[DFT (r2SCAN)] YScCSe (P-6m2): volume = 18.3 Å³ per atom
[hybrid DFT (HSE06)] Mg2Au4Se3S5 (P1): volume = 20.4 Å³ per atom
[DFT-LDA] RhPt2Zn (Cmmm), -1.5% biaxial strain in the (001) plane: volume = 13.6 Å³ per atom
[PET-OMat-S (machine-learned potential)] ordered Hf0.5Zr0.5Mn2 (F-43m), +1% uniaxial strain along [110]: volume = 14.3 Å³ per atom
[DFT (PBEsol)] MoSnO4 (P2_13), -1.5% biaxial strain in the (001) plane: volume = 15.7 Å³ per atom
[optB86b-vdW] IrNi2GaB (P4/mmm): volume = 11.9 Å³ per atom
[DFT (r2SCAN)] BaCuSn (P-6m2): volume = 30.2 Å³ per atom
[DFT (r2SCAN)] AuGaTe2 (I-42d), +2.4% uniaxial strain along [110]: volume = 30.3 Å³ per atom
[optPBE-vdW] Sr2Mg2SiGe (Pmc2_1): volume = 25.8 Å³ per atom
[DFT (r2SCAN)] In2Ga2AsSb3 (P-4m2): volume = 30.3 Å³ per atom
[DFT (r2SCAN)] NbLiCu4 (F-43m): volume = 13.1 Å³ per atom
[DFT (r2SCAN)] Al3PAs2 (P3m1): volume = 22.0 Å³ per atom
[N12] Sr2ZnAsBi (Cmc2_1): volume = 30.3 Å³ per atom
[r²SCAN+D3(BJ)] ordered K0.5Rb0.5Au (P4/mmm): volume = 30.9 Å³ per atom
[MACE-MPA-0 (machine-learned potential)] GaAlBP3 (P3m1): volume = 17.8 Å³ per atom
[DFT (PBEsol)] Ti2MoRu (Fm-3m): volume = 14.6 Å³ per atom
[DFT (PBEsol)] In3Al2N2P3 (R3m), +2.4% uniaxial strain along [1-100]: volume = 19.3 Å³ per atom
[hybrid DFT (HSE06)] Ba2ZrGeO6 (P4/mmm): volume = 13.4 Å³ per atom
[hybrid DFT (HSE06)] IrSi2 (P-62m): volume = 13.6 Å³ per atom
[PET-OMAD-S (machine-learned potential)] wurtzite ZnO (P63mc): volume = 11.8 Å³ per atom [expt.: volume 11.80 Å³/atom (diffraction)]
[PBEsol+D3(BJ)-ATM] CaSnF6 (Fm-3m): volume = 18.5 Å³ per atom
[DFT-LDA] WSSe (R3m), +0.5% biaxial strain in the (0001) plane: volume = 18.3 Å³ per atom
[sX-LDA] NaInSTe (Cc): volume = 30.4 Å³ per atom
[DFT (PBEsol)] Ag2GaBSe2S2 (C2): volume = 19.7 Å³ per atom